Computed values

crystal; space group; system; functional; remark; result; experimental value
Rh4Ni3Ge; I4/mmm; (100) surface, 5.7 Å film; r2SCAN; -; net magnetic moment 0.75 μB/atom; -
AlInGa6Te6Se2; Cm; -; PET-OMat-S+D3(BJ) (machine-learned potential); -; bulk modulus 28 GPa; -
HfTiBi; No. 62; -; PBEsol; -; formation energy -0.20 eV/atom; -
Hf₃ZrTaS₁₀; No. 156; neutral S-site vacancy (site 4 of 10), simulation box of 45 atoms; HSE06+D3(BJ); -; density of states within about 0.4 eV of the Fermi level 0.152 states/eV per atom; -
PrTiGe; P4/nmm; -; PBEsol; -; "density of states within about 0.2 eV of the Fermi level 3.436 states/eV per atom; spin polarisation near the Fermi level 70.23 %; largest spin moment on one atom 2.144 μB"; -
Cs₂MnCl₆; No. 225; -; HSE06; -; largest spin moment on one atom 3.243 μB; -
InBSb₂ (112̄0); No. 156; 4.0 Å thick layer; BEEF-vdW; -; surface energy 0.16 J/m2; -
HMnCl₃; -; substitutional In on the Mn site in a sheet, 1 out of 6; PBEsol; not the ground state; substitution energy 0.57 eV; -
CaSb2S4; P1; neutral S vacancy (site 5 of 8), 28-atom cell; GW (G0W0 from PBEsol); -; "calculated widest gap near the Fermi level 1.762 eV; calculated gap between filled and empty levels 1.762 eV"; -
La₂NiS; No. 63; neutral S interstitial, simulation box of 32 atoms; HSE03; -; density of states within about 0.4 eV of the Fermi level 0.557 states/eV per atom; -
Sr₄Zn₂SbP₃; No. 8; -; BEEF-vdW; doubtful: it includes the strain energy of another functional's geometry; formation energy -0.91 eV/atom; -
Ag3O4; -; (010) film, about 9 Å thick; PBEsol; -; "lattice constant a 3.614 Å; lattice constant b 5.634 Å; mean distance to the nearest neighbour 2.001 Å; height between the outermost atoms 7.815 Å"; -
BaGaAl; No. 129; substitutional Hg on the Ga site, 1 out of 8; r2SCAN; -; substitution energy 0.29 eV; -
Ta₃WMo₈ (001); No. 71; 14.3 Å thick layer; PBEsol; -; surface energy 3.78 J/m2; -
Y3Cu2Al; P4/mmm; (110) surface, 4.9 Å film; r²SCAN+D3(BJ)-ATM; -; surface energy 1.29 J/m2; -
NaFeAlH₆; No. 149; neutral interstitial O, simulation box of 72 atoms; WC; -; net spin moment of the cell 2 μB; -
NbPt₂Pd₆ (001); No. 12; 11.8 Å thick layer; r2SCAN; -; "mean distance to the nearest neighbour 2.715 Å; distance between the film's outermost nuclei 9.775 Å; shortest distance between two atoms 2.684 Å"; -
Ti3Rh; Cmcm; (001) surface, 4.4 Å film; rev-vdW-DF2; -; work function 4.19 eV; -
In₃Ga₃Se₅Te; No. 156; -; GW (G0W0 from r²SCAN); -; "calculated widest gap near the Fermi level 1.332 eV; calculated gap between filled and empty levels 1.332 eV"; -
Hf₅Mn₄Ga (110); No. 123; 4.5 Å thick layer; HISS; -; "density of states within about 0.2 eV of the Fermi level 0.391 states/eV per atom; spin polarisation near the Fermi level 5.75 %; largest spin moment on one atom 4.064 μB"; -
MoO3-II; P21/m; P substituting for Mo, 6.25% P; HSE06; doubtful; calculated widest gap near the Fermi level 2.266 eV; undoped MoO3 (orthorhombic alpha-MoO3, Pnma): band gap = 3.2 eV
TaMoSi (010); No. 46; 12.0 Å thick layer; vdW-DF-cx; doubtful: it includes the strain energy of another functional's geometry; surface energy 3.36 J/m2; -
ScNi₅Al₄ (110); No. 123; 4.1 Å thick layer; PET-OMat-S (machine-learned potential); -; surface energy 1.45 J/m2; -
Cd₄HgS₄Se (010); No. 44; 4.2 Å thick layer; PBEsol+D3(BJ); -; electron affinity 3.60 eV; -
GdNbO₄ (gadolinium niobate); No. 15; (110) slab, 9.6 Å thick layer; HSE06; -; net magnetic moment 1.17 μB/atom; -
Sr₂Ca₂Mg (110); No. 139; 11.7 Å thick layer; PBEsol; -; surface energy 0.48 J/m2; -
Sr2Pt2Sn; C2/c; (010) surface, 8.9 Å film; mBEEF; -; density of states within about 0.2 eV of the Fermi level 0.494 states/eV per atom; -
Zr3AgZn2; P4/mmm; neutral Ag-on-Zr antisite (13-fold site), 24-atom cell, from the pure elements; r2SCAN; -; formation energy 0.62 eV; -
Sc4GeBiTe2; P2/m; -; PBEsol; -; "density of states within about 0.4 eV of the Fermi level 0.374 states/eV per atom; shear modulus (Hill average) 40.77 GPa; Young's modulus (Hill average) 102.4 GPa; Poisson's ratio (Hill average) 0.256; longitudinal speed of sound in a polycrystal 4.473 km/s; transverse speed of sound in a polycrystal 2.561 km/s"; -
Ba₂Mg₆In; No. 12; substitutional Sr on the Ba site, 1 out of 8; r2SCAN; -; "lattice constant a 10.76 Å; lattice constant b 6.914 Å; lattice constant c 7.349 Å; mean distance from the doped site to its 17 nearest neighbours 3.864 Å; change in volume per atom -0.766 %"; -
MgCu₂O₄; No. 74; neutral interstitial Li, simulation box of 28 atoms; r2SCAN; -; "density of states within about 0.4 eV of the Fermi level 0.234 states/eV per atom; spin polarisation near the Fermi level -54.46 %; net spin moment of the cell 4.999 μB; largest spin moment on one atom 0.974 μB"; -
TaNiGe (100); No. 62; 9.3 Å thick layer; r²SCAN+rVV10; -; density of states within about 0.2 eV of the Fermi level 0.863 states/eV per atom; -